triclinic MgCd₁₆Zn₁₆Te₂₄Se₈ (No. 1) (no spin) was studied in r2SCAN+rVV10, where its V/N equals 29.5 Å3/atom.

Within r2SCAN meta-GGA, α-quartz GeO₂ (No. 154) is found to have a V/N of 13.6 Å3/atom. In experiments on it, the volume is 13.53 Å³/atom (diffraction).

Within HSE06 hybrid DFT, monoclinic Sr₇CdTi₁₂O₃₂ (No. 8) is found to have a V/N of 13.1 Å3/atom.

tetragonal Ag₂CdSiTe₄ (No. 121) (no spin) was studied in r2SCAN+rVV10, where its V/N equals 31.0 Å3/atom.

orthorhombic Pd₄InAs (No. 62) was studied in r2SCAN meta-GGA, where its V/N equals 16.2 Å3/atom.

monoclinic In₃AsS₃ (No. 8) was studied in r2SCAN+rVV10, where its V/N equals 27.3 Å3/atom.

triclinic Ti₅₃PdC₂₇N₂₇ (No. 1) was studied in r2SCAN meta-GGA, where its V/N equals 9.8 Å3/atom.

rhombohedral Ca₃Pd₇B₂ (No. 166) was studied in r2SCAN meta-GGA, where its V/N equals 16.6 Å3/atom.

rhombohedral Ba₂ZnTeO₆ (No. 166) was studied in r2SCAN meta-GGA, where its V/N equals 14.1 Å3/atom.

Within r2SCAN+rVV10, Co2NbSe2 (Pnma) is found to have a V/N of 17.2 Å3/atom.

Within PBE0, triclinic Lu₁₇Al₆TcO₃₆ (No. 1) is found to have a V/N of 12.3 Å3/atom.

Sr2H3I (P-3m1) was studied in r2SCAN+rVV10, where its V/N equals 19.5 Å3/atom.

orthorhombic CaYBiSe₄ (No. 62) was studied in r2SCAN+rVV10, where its V/N equals 27.3 Å3/atom.

Within r2SCAN+rVV10, AgSe2 (Pa-3) is found to have a V/N of 22.6 Å3/atom.

Within r2SCAN meta-GGA, SrIr4Ge6 (I-42m) is found to have a V/N of 18.1 Å3/atom.

Within r2SCAN+rVV10, Cu3GaTe4 (Pmn21) is found to have a V/N of 25.6 Å3/atom.

tetragonal Ti₅Rh (No. 123) was studied in r2SCAN meta-GGA, where its V/N equals 16.4 Å3/atom.

Within r2SCAN meta-GGA, rhombohedral ScZrN₂ (No. 166) is found to have a V/N of 11.7 Å3/atom.

Within r2SCAN meta-GGA, tetragonal La₂ScSi₂ (No. 127) is found to have a V/N of 25.6 Å3/atom.

Within r2SCAN meta-GGA, orthorhombic Y₃Ni₃Zn (No. 63) is found to have a V/N of 18.8 Å3/atom.

Bi15GaV16O64 (I-4m2) was studied in r2SCAN meta-GGA, where its V/N equals 14.1 Å3/atom.

Within HSEsol, triclinic KAgBiCl₅ (No. 2) (no spin) is found to have a V/N of 31.1 Å3/atom.

rhombohedral Ni₇VS₁₆ (No. 148) was studied in r2SCAN meta-GGA, where its V/N equals 15.6 Å3/atom.

Within r2SCAN meta-GGA, tetragonal CaPd₅Te (No. 123) is found to have a V/N of 18.1 Å3/atom.

Within r2SCAN meta-GGA, CeIr3Si2 (Imma) is found to have a V/N of 16.4 Å3/atom. As measured, it has a volume of 16.33 Å³/atom (diffraction).

Within r2SCANh, tetragonal Pb₁₆Ti₁₅RuO₄₈ (No. 139) is found to have a V/N of 12.1 Å3/atom.

orthorhombic Sc₂SbO (No. 59) was studied in r2SCAN meta-GGA, where its V/N equals 18.0 Å3/atom.

trigonal Ba₃Sc₂MoO₉ (No. 164) was studied in r2SCAN meta-GGA, where its V/N equals 14.0 Å3/atom.

Within vdW-DF-cx, PrBi2O4Cl (P4/mmm) is found to have a V/N of 17.3 Å3/atom. Experiment gives PrBi2O4Cl (P4/mmm) a volume of 17.28 Å³/atom (diffraction).

Within r2SCAN meta-GGA, hexagonal Ti₅CuSb₃ (No. 193) is found to have a V/N of 17.5 Å3/atom.

orthorhombic Cs₂MgBr₄ (No. 62) was studied in r2SCAN meta-GGA, where its V/N equals 40.3 Å3/atom.

tetragonal Sr₂Pt₇AlAs₃ (No. 119) was studied in DFT (PBEsol), where its V/N equals 18.2 Å3/atom.